DFT results

- B2 MnZn [Pm-3m, No. 221]: optB88-vdW+SOC density of states within about 0.2 eV of the Fermi level 0.664 states/eV per atom, largest spin moment on one atom 3.060 μB, largest orbital moment on one atom, in size 0.013 μB [expt.: Mn0.50Zn0.50 (alloy, β1, CsCl type, Pm-3m): ordered moment = 3.4 μB (for Mn, canted, total Mn moment, neutron diffraction)]
- NbAgCu4 [F-43m]: optB88-vdW density of states within about 0.2 eV of the Fermi level 0.546 states/eV per atom
- hexagonal dinickel germanide (Ni2Ge) [P63/mmc, No. 194], (0001) in-plane biaxial strain of -1%: DFT (LDA) density of states within about 0.2 eV of the Fermi level 0.573 states/eV per atom, energy relative to the unstrained cell 3.637 meV/atom, mean in-plane stress, positive in tension -4.997 GPa
- tetragonal CuGaZn [P4/nmm, No. 129], constrained to the CuGaAl lattice: DFT (LDA) density of states within about 0.2 eV of the Fermi level 0.328 states/eV per atom
- ReIr3 [P63/mmc]: DFT-PBEsol (remark: doubtful) density of states within about 0.2 eV of the Fermi level 0.779 states/eV per atom
- trigonal La2Zn3 [P-3m1, No. 164], constrained to the Sr2Zn3 lattice: LDA (VWN) density of states within about 0.2 eV of the Fermi level 1.074 states/eV per atom
- YNiB2 [Amm2], +0.75% uniaxial strain along [100]: DFT-PBEsol density of states within about 0.2 eV of the Fermi level 0.666 states/eV per atom, mean Fermi velocity 2.579 10⁵ m/s, energy relative to the unstrained cell 0.376 meV/atom, uniaxial stress, positive in tension 1.212 GPa
- cubic PdPtSb [F-43m, No. 216]: DFT-HSE06 density of states within about 0.2 eV of the Fermi level 0.454 states/eV per atom, mean Fermi velocity 9.541 10⁵ m/s, elastic constant C11 145.2 GPa, elastic constant C12 145.6 GPa, elastic constant C44 -9.79 GPa
- tetragonal Mo2Ir [I4/mmm, No. 139]: DFT-PBEsol density of states within about 0.2 eV of the Fermi level 0.571 states/eV per atom, mean Fermi velocity 5.502 10⁵ m/s, Drude plasma energy (mean over directions) 6.341 eV, Drude plasma energy (in the basal plane) 6.657 eV, Drude plasma energy (along c) 5.657 eV, resistivity times mean free path, ρλ (mean over directions) 8.803 10⁻¹⁶ Ω m²
- tetragonal indium metal (In) [I4/mmm, No. 139], +1.6% [110] uniaxial strain: DFT-HSE06 density of states within about 0.2 eV of the Fermi level 0.370 states/eV per atom, mean Fermi velocity 18.02 10⁵ m/s
- orthorhombic Sc3As2S [Immm, No. 71], under biaxial strain of -3% in the (100) plane, other dimensions fixed: vdW-DF-cx (remark: doubtful: the average over energy may be far from the value at the Fermi level itself, and can even change the other way) density of states within about 0.2 eV of the Fermi level 0.290 states/eV per atom
- CoPt3 [C2/m], +3.6% biaxial strain in the (001) plane: PBEsol+SOC density of states within about 0.2 eV of the Fermi level 1.319 states/eV per atom, largest spin moment on one atom 2.023 μB, largest orbital moment on one atom, in size 0.078 μB [expt.: unstrained CoPt3 (Pm-3m): ordered moment = 1.64 μB (for Co, polarized neutron diffraction)]
- monoclinic ordered Co4Sn0.5Ge0.5 [C2/m, No. 12]: DFT-r2SCAN density of states within about 0.2 eV of the Fermi level 0.666 states/eV per atom, spin polarisation near the Fermi level -45.69 %, largest spin moment on one atom 1.782 μB
- cubic NbCoNiAl [F-43m, No. 216]: optB88-vdW density of states within about 0.2 eV of the Fermi level 0.986 states/eV per atom, mean Fermi velocity 2.166 10⁵ m/s, spin polarisation near the Fermi level -25.87 %, largest spin moment on one atom 0.557 μB
- hcp V [P63/mmc]: GAM density of states within about 0.2 eV of the Fermi level 1.925 states/eV per atom, mean Fermi velocity 2.849 10⁵ m/s, energy relative to the bcc structure 261.9 meV/atom
- CaRhNiGe2 [I-4m2]: DFT-HSE06 density of states within about 0.2 eV of the Fermi level 0.423 states/eV per atom